Co2PdPtNi2 in P3m1, 1 + 1 superlattice; DFT (r2SCAN); density of states within about 0.4 eV of the Fermi level 0.988 states/eV per atom; spin polarisation near the Fermi level -69.62 %; largest spin moment on one atom 2.093 μB
TiGaAl2Sb4 in P-4m2, No. 115; rVV10 (remark: doubtful); density of states within about 0.4 eV of the Fermi level 0.425 states/eV per atom; spin polarisation near the Fermi level 80.22 %
CoPd in P-6m2, No. 187; DFT (PBE); density of states within about 0.4 eV of the Fermi level 1.164 states/eV per atom; spin polarisation near the Fermi level -73.74 %; largest spin moment on one atom 1.959 μB [expt.: Co0.5Pd0.5 (alloy, Fm-3m): ordered moment = 1.97 μB (for Co, magnetic diffuse neutron scattering)]
TcNi in P4/mmm, 3 + 3 superlattice; DFT (PBE); density of states within about 0.4 eV of the Fermi level 1.312 states/eV per atom; Drude plasma energy (mean over directions) 5.636 eV; Drude plasma energy (in the basal plane) 6.296 eV; Drude plasma energy (along c) 4.004 eV; resistivity times mean free path, ρλ (mean over directions) 6.176 10⁻¹⁶ Ω m²; resistivity times mean free path, ρλ (in the basal plane) 4.791 10⁻¹⁶ Ω m²